compound	space group	method	remark	net moment [μB/atom]	observed
Cs2CuVS4	Fddd, #70	r2SCAN+rVV10	-	0.0	-
Mn2CoNi	Fm-3m, #225	DFT-r2SCAN	-	2.3	-
CaCoF6	Fm-3m, #225	r2SCAN+U	-	0.1	-
LiSrAgC4	P1, #1	DFT-r2SCAN	-	0.0	-
BaPo2	I4/mcm, #140	r2SCAN+rVV10	-	0.0	-
Ti2Co2GeSb	I-42d, #122	DFT-PBE	-	0.0	-
La2NiMnO6 (lanthanum nickel manganite)	Fm-3m, #225	r2SCAN+U	-	0.5	La2NiMnO6 (P21/c): net moment 0.495 μB/atom (roughly, at 5 K, from the saturation magnetisation, on a polycrystal)
Ac3AgGeS7	P63, #173	DFT-HSE06	-	0.0	-
CaAuAs	P63/mmc	DFT-PBE	-	0.0	-
Zr3B2N2	R-3m, #166	DFT-PBE	-	0.0	-
MgIrPdIn	F-43m, #216	DFT-PBE	-	0.0	-
LiScSe2	P2/m	r2SCAN+rVV10	-	0.0	-
K2Au3Tl	R-3m, #166	DFT-PBE	-	0.0	-
Dy3AgC	Pm-3m, #221	r2SCAN+rVV10	4f moments left out	0.1	-
Ti2Ru4GeSi	P4/mmm	DFT-r2SCAN	-	0.0	-
NaOH (sodium hydroxide)	I41md, #109	DFT-r2SCAN	-	0.0	-